Q: What does rev-vdW-DF2 give for rhombohedral graphite (C) (initial structure: C2/m)?
A: The density is 2.288 g/cm³, the mean distance to the nearest neighbour is 1.425 Å, the lattice constant a is 2.468 Å, the lattice constant c is 9.914 Å and the shortest distance from C to another atom is 1.425 Å.
Experimentally, it has a = 2.46, c = 10.061 Å (rhombohedral graphite, hexagonal axes, X-ray diffraction). Experimentally, C (hexagonal (graphite), P63/mmc) has a density of 2.25 g/cm³.

Q: What does PBEsol give for rock-salt TiB [Fm-3m]?
A: The density is 4.305 g/cm³, the mean distance to the nearest neighbour is 2.245 Å, the lattice constant a is 4.490 Å and the mean distance from the B site to its 6 nearest neighbours is 2.245 Å.
Experiment gives TiB (Pnma) a density of 4.57 g/cm³.

Q: What does r2SCAN give for CuLaTe2 [R-3m]?
A: The density is 6.498 g/cm³, the mean distance to the nearest neighbour is 3.030 Å, the lattice constant a is 4.471 Å, the lattice constant c is 20.27 Å and the mean distance from the La site to its 6 nearest neighbours is 3.210 Å.

Task: estimate the LDA result for ScZnInO4 [R3m].
Answer: density 5.595 g/cm³, mean distance to the nearest neighbour 2.021 Å, lattice constant a 3.410 Å, lattice constant c 25.57 Å and mean distance from the In site to its 5 nearest neighbours 2.053 Å

Q: What does PBE give for GeSnSSe [P4/mmm]?
A: The density is 5.241 g/cm³, the mean distance to the nearest neighbour is 2.871 Å, the lattice constant a is 4.060 Å, the lattice constant c is 5.811 Å and the mean distance from the Ge site to its 6 nearest neighbours is 2.883 Å.

Q: What does rev-vdW-DF2 give for Ga2InB3As6 [P3m1]?
A: The density is 5.851 g/cm³, the mean distance to the nearest neighbour is 2.295 Å, the lattice constant a is 3.487 Å, the lattice constant c is 19.85 Å and the mean distance from the As site to its first shell of neighbours is 2.501 Å.

Task: estimate the PBEsol result for LiCoO2 [P4/mmm].
Answer: density 5.233 g/cm³, mean distance to the nearest neighbour 1.872 Å, lattice constant a 2.880 Å, lattice constant c 3.744 Å and shortest distance from Co to another atom 1.872 Å
As measured, LiCoO2 (layered rhombohedral, R-3m) has a density of 5.05 g/cm³.

Q: What does PBEsol give for Nb4AsP3 [Cc] (Cc order with 50% unlike pairs)?
A: The density is 7.028 g/cm³, the mean distance to the nearest neighbour is 2.526 Å, the lattice constant a is 9.475 Å, the lattice constant b is 9.475 Å, the lattice constant c is 6.154 Å and the β of the conventional cell is 112.7 °.

Task: estimate the PBEsol result for LaAlO3 [I4/mcm].
Answer: density 6.588 g/cm³, mean distance to the nearest neighbour 2.022 Å, lattice constant a 5.329 Å, lattice constant c 7.593 Å and mean distance from the La site to its 4 nearest neighbours 2.515 Å
As measured, LaAlO3 (perovskite, R-3c) has a density of 6.532 g/cm³ (from unit-cell volume).

Q: What does PBE give for WN2 [Fd-3m] (+3% [001] uniaxial strain)?
A: The density is 4.445 g/cm³, the mean distance to the nearest neighbour is 1.860 Å, the shortest distance from W to its first shell of neighbours is 1.860 Å, the longest distance from W to its first shell of neighbours is 1.860 Å and the mean transverse strain is -1.270 %.
Experimentally, unstrained WN2 (phase not stated) has a density of 7.7 g/cm³ (298 K).

Q: What does PBE give for α-Y?
A: The density is 4.513 g/cm³, the mean distance to the nearest neighbour is 3.530 Å, the lattice constant a is 3.653 Å, the lattice constant c is 5.662 Å and the mean distance from the Y site to its 12 nearest neighbours is 3.591 Å.
Measurements on it find a density of 4.469 g/cm³ (α, hcp) and a = 3.65, c = 5.73 Å (hexagonal).

Q: What does PBE give for AuInHf2O6 [P4/mmm]?
A: The density is 9.383 g/cm³, the mean distance to the nearest neighbour is 2.192 Å, the lattice constant a is 4.048 Å, the lattice constant c is 8.259 Å and the mean distance from the Au site to its 12 nearest neighbours is 3.084 Å.

Task: estimate the PBE+D3(BJ) result for Ti2P2As3Br3 [Cm].
Answer: density 4.722 g/cm³, mean distance to the nearest neighbour 2.377 Å, lattice constant a 6.667 Å, lattice constant b 10.87 Å, lattice constant c 6.277 Å and β of the conventional cell 105.9 °

Q: What does PBEsol give for NbAs [I41md]?
A: The density is 8.120 g/cm³, the mean distance to the nearest neighbour is 2.604 Å, the lattice constant a is 3.442 Å, the lattice constant c is 11.59 Å and the mean distance from the As site to its 6 nearest neighbours is 2.608 Å.
Experiment gives it a density of 7.93 g/cm³ (tetragonal) and a = 3.449, c = 11.665 Å.

Q: What does PBEsol give for Bi2GaInSe6 [P-6m2]?
A: The density is 6.362 g/cm³, the mean distance to the nearest neighbour is 2.673 Å, the lattice constant a is 4.453 Å, the lattice constant c is 16.36 Å and the mean distance from the Se site to its first shell of neighbours is 2.734 Å.

Task: estimate the PBEsol result for GaAlP2 [P3m1].
Answer: density 3.246 g/cm³, mean distance to the nearest neighbour 2.359 Å, lattice constant a 3.847 Å, lattice constant c 12.66 Å and mean distance from the P site to its 4 nearest neighbours 2.362 Å

Q: What does LDA give for La2RuAlO6 [P4/mmm]?
A: The density is 7.484 g/cm³, the mean distance to the nearest neighbour is 2.030 Å, the lattice constant a is 5.430 Å, the lattice constant c is 3.776 Å and the mean distance from the Ru site to its 6 nearest neighbours is 1.956 Å.

Task: estimate the PBEsol result for Co3Fe2 [C2/m].
Answer: density 8.934 g/cm³, mean distance to the nearest neighbour 2.449 Å, lattice constant a 7.832 Å, lattice constant b 3.482 Å, lattice constant c 5.537 Å and β of the conventional cell 134.7 °

Q: What does PBEsol give for HfSiO4 [P-4m2]?
A: The density is 7.587 g/cm³, the lattice constant a is 3.306 Å and the lattice constant c is 5.419 Å.
Measurements on HfSiO4 (hafnon, zircon type, I41/amd) find a density of 7 g/cm³.

Q: What does PBE give for Pd4Sn3Si [R3]?
A: The density is 9.135 g/cm³, the mean distance to the nearest neighbour is 2.571 Å, the lattice constant a is 7.685 Å, the lattice constant c is 8.636 Å and the mean distance from the Sn site to its 13 nearest neighbours is 3.064 Å.

Task: estimate the PBEsol result for AuGaAl [F-43m].
Answer: density 8.889 g/cm³, mean distance to the nearest neighbour 2.612 Å, lattice constant a 6.032 Å and mean distance from the Au site to its 8 nearest neighbours 2.612 Å

Q: What does r2SCAN give for KFeF3 [P4/mmm]?
A: The density is 3.688 g/cm³, the mean distance to the nearest neighbour is 2.211 Å, the lattice constant a is 4.074 Å and the mean distance from the Fe site to its 6 nearest neighbours is 2.045 Å.

Task: estimate the PBE result for La2In3Sn2Pb [Pmmm].
Answer: density 7.898 g/cm³, mean distance to the nearest neighbour 3.368 Å, lattice constant a 4.823 Å, lattice constant b 4.895 Å, lattice constant c 9.500 Å and mean distance from the La site to its 12 nearest neighbours 3.411 Å

Q: What does PBE+D3(BJ) give for ordered MoS0.5Se1.5 [P3m1]?
A: The density is 6.685 g/cm³ and the mean distance to the nearest neighbour is 2.486 Å.

Q: What does PBE give for delta′-NbN [P63/mmc]?
A: The density is 8.335 g/cm³, the lattice constant a is 2.976 Å and the mean distance from the Nb site to its 6 nearest neighbours is 2.209 Å.
Measurements on it find a = 2.968, c = 5.548 Å (hexagonal). Measurements on NbN (B1 (NaCl), Fm-3m) find a density of 8.43 g/cm³.

Q: What does PBE+D3(BJ) give for ZrWS4 [P-6m2]?
A: The density is 5.788 g/cm³, the mean distance to the nearest neighbour is 2.484 Å, the lattice constant a is 3.329 Å, the lattice constant c is 12.05 Å and the mean distance from the W site to its 6 nearest neighbours is 2.447 Å.

Q: What does PBE give for In4NPAs2 [R3m]?
A: The density is 5.380 g/cm³, the mean distance to the nearest neighbour is 2.467 Å, the lattice constant a is 4.136 Å, the lattice constant c is 40.89 Å and the mean distance from the In site to its first shell of neighbours is 2.530 Å.

Q: What does PBE give for Ba2Pd4PSb3 [P4mm]?
A: The density is 7.282 g/cm³, the mean distance to the nearest neighbour is 2.810 Å, the lattice constant a is 4.492 Å, the lattice constant c is 12.39 Å and the mean distance from the Sb site to its 5 nearest neighbours is 2.772 Å.

Task: estimate the r2SCAN result for HfZrTi2N4 [Fmmm].
Answer: density 8.104 g/cm³ and mean distance to the nearest neighbour 2.195 Å

Task: estimate the PBEsol result for KBiTiO4 [P4/nmm].
Answer: density 6.187 g/cm³, mean distance to the nearest neighbour 2.095 Å, lattice constant a 3.811 Å, lattice constant c 13.31 Å and mean distance from the Bi site to its 9 nearest neighbours 2.578 Å

Q: What does PBE give for PtPd3Si4 [P4mm]?
A: The density is 8.929 g/cm³, the mean distance to the nearest neighbour is 2.466 Å, the lattice constant a is 3.406 Å, the lattice constant c is 10.05 Å and the mean distance from the Pd site to its 10 nearest neighbours is 2.705 Å.

Task: estimate the PBE result for MgCoGe2N4 [Cm].
Answer: density 4.388 g/cm³, mean distance to the nearest neighbour 1.884 Å, lattice constant a 9.103 Å, lattice constant b 5.365 Å, lattice constant c 5.264 Å and β of the conventional cell 123.1 °